Within r²SCAN+SOC, the (11-20) surface plane of Ru-Pt-Al compound Ru3PtAl4 in R-3m, #166 (10.5 Å thick film) is found to have a DOS within ~0.2 eV of EF of 0.451 states/eV per atom.
Within DFT-HSE06, SrCa3Pd4Cu2Ge6 in Cm is found to have a calculated band gap of 0.0 eV.
As measured, HfSi2 (Cmcm) has a volume of 16.23 Å³/atom (diffraction). Within r²SCAN+D3(BJ)-ATM, hafnium silicide (HfSi2) in P6222, #180 is found to have a V/N of 16 Å³ per atom.
Within OFR2, substitutional Mo on the Hf site (Mo(Hf)) in hafnium telluride (HfTe) in P4/nmm, #129 (1-in-16 replacement) is found to have a DOS within ~0.4 eV of EF of 0.553 states/eV per atom.
A neutral vacant Co site (Va(Co)) in Hf-Rh-Co compound Hf3RhCo2 in P4/mmm, #123 (supercell size: 24 atoms, reference: pure elements) was studied in PET-OMat-S (machine-learned potential), where its ΔEf equals 1.4 eV.
the Pt-Hg-Cu compound PtHg4Cu3 in Pmmm, #47 was studied in DFT-HSE06 (remark: doubtful: it includes the strain energy of another functional's geometry), where its enthalpy of formation equals 0.0 eV atom⁻¹.
Within PBEsol+DMFT, La substituting for Ca in CaCo5 in P6/mmm (1 in 6) is found to have a largest screened d-shell local moment in the paramagnetic phase of 1.080 Bohr magnetons and a largest instantaneous d-electron local moment of 1.658 Bohr magnetons.
Within DFT-PBEsol, substitutional Ge on the O site (Ge(O)) (next to 2 Mg and 2 Mo) in majindeite (Mo3Mg2O8) (1-in-16 replacement) (remark: doubtful: the cell's symmetry or starting geometry may have kept it from a lower structure) is found to have a DOS within ~0.4 eV of EF of 0.263 states/eV per atom.
Substitutional Nb on the In site (Nb(In)) in rock-salt InSe in Fm-3m, #225 (1-in-16 replacement) was studied in DFT-PBEsol (remark: doubtful), where its substitution energy E_sub equals -0.1 eV.
The (11-20) surface plane of Ga2InBAs4 in R3m, #160 (3.9 Å thick film) was studied in DFT-r2SCAN, where its average distance from each atom to its closest neighbor equals 2.267 Å, its z_max − z_min of the slab's atomic positions equals 2.773 Å and its minimum atomic pair distance r_min equals 1.989 Å.
The (001) surface plane of Zr-Rh-Au compound Zr2RhAu6 in C2/m, #12 (12.5 Å thick film) was studied in DFT-HSE06, where its workfunction equals 4.7 eV.
Within r²SCAN+SOC, the (11-20) surface of SrYZn2Ga2 in P-3m1 (6.7 Å film) is found to have a workfunction of 3.9 eV.
Substitutional Ba on the K site (Ba(K)) in rubidium potassium niobium oxide (Rb2KNbO4) in I-42m, #121 (1-in-4 replacement) was studied in DFT-HSE06 (remark: doubtful: the moment doesn't fit the electron count, so bands are partly filled on this k-mesh), where its calculated largest energy gap near the Fermi level equals 4.167 eV, its calculated gap between the highest occupied and lowest unoccupied levels equals 0.000 eV, its total spin moment per cell equals 0.501 Bohr magnetons and its maximum spin magnetic moment on a single atom equals 0.039 Bohr magnetons.
Within DFT-r2SCAN, Zn2SiGeP4 in I-4 is found to have a me* of 0.51 m0.
The (101) surface of CaCoF4 in I41/a (9.4 Å film) was studied in DFT-HSE06, where its surface energy γ equals 0.6 J/m2.
Within r²SCAN+rVV10, a 2D slab of manganese platinum oxide (MnPt3O8) is found to have an electron affinity χ of 5.8 eV.
Within r²SCAN+rVV10, the (100) surface of FePtNi2 in I-4m2 (7.3 Å film) is found to have a workfunction of 4.9 eV.
Within MS0, the (110) surface of PdAu4Ag4 in I4/mmm (12.2 Å film) (remark: doubtful: it includes the strain energy of another functional's geometry) is found to have a surface energy γ of 1.1 J/m2.
A (101) thin film of Ti-Ru-Zn compound Ti3RuZn2 (~9 Å slab cut parallel to the {310} planes of the cubic parent structure) was studied in DFT-PBEsol, where its workfunction equals 3.9 eV.
Substitutional Mg on the Li site (Mg(Li)) in VLi2GeO5 in P4/nmm, #129 (25% Mg-doped) was studied in HISS (remark: doubtful), where its calculated largest energy gap near the Fermi level equals 3.343 eV.
Within DFT-PBEsol, Cd substituting for Li in layered LiRhO2 in R-3m (1 in 13) (remark: doubtful: the moment doesn't fit the electron count, so bands are partly filled on this k-mesh) is found to have a total spin moment per cell of 0.792 Bohr magnetons and a maximum spin magnetic moment on a single atom of 0.056 Bohr magnetons.
Within DFT-HSE06, the Co-Pd-Ni compound Co3PdNi2 in P-6m2, #187 (remark: doubtful: it includes the strain energy of another functional's geometry) is found to have an enthalpy of formation of 0.0 eV atom⁻¹.
the Ba-Au-Ga-Al compound Ba2AuGa3Al4 in P-4m2, #115 was studied in DFT (LDA), where its DOS within ~0.4 eV of EF equals 0.367 states/eV per atom.
Within PBEsol+DMFT, the Fe-Pt-Ni-Pd compound Fe8Pt2NiPd in C2/m, #12 is found to have a calculated band gap of 0.0 eV.
Within DFT-r2SCAN, a neutral vacant Sr site (Va(Sr)) in strontium tin oxide (Sr2SnO4) in Pbam, #55 (supercell size: 28 atoms, reference: pure elements) is found to have a ΔEf of 9.1 eV.
TaV2Ru in F-43m was studied in DFT-HSE06 (remark: doubtful: it includes the strain energy of another functional's geometry), where its enthalpy of formation equals -0.3 eV atom⁻¹.
A (101) thin film of Pt-Au compound Pt4Au (≈10-Å-thick layer, film plane {531} in the underlying cubic frame, outermost Pt exchanged for Cu) was studied in DFT-PBEsol, where its workfunction equals 5.0 eV.
Within HSE12s, the (100) surface of Pd6CuAl2 in Fmmm (8.0 Å film) is found to have a workfunction of 4.6 eV.
Within r²SCAN+SOC, the Ca-Pd-Ga-Sn compound Ca2Pd4Ga3Sn in P-4m2, #115 is found to have a DOS within ~0.4 eV of EF of 0.452 states/eV per atom.
Within SOGGA, the (010) surface of Co5NiGa6 in Cmmm (12.0 Å film) (remark: doubtful: it includes the strain energy of another functional's geometry) is found to have a surface energy γ of 1.7 J/m2.
The (110) surface plane of Hf-Pd-Cu compound Hf4PdCu in P4/mmm, #123 (9.0 Å thick film) was studied in DFT-PBEsol, where its workfunction equals 3.9 eV.
Co2FeSiGe in Pmma, #51 was studied in OFR2, where its DOS within ~0.4 eV of EF equals 0.742 states/eV per atom, its degree of spin polarisation around EF equals -23.02 % and its maximum spin magnetic moment on a single atom equals 2.214 Bohr magnetons.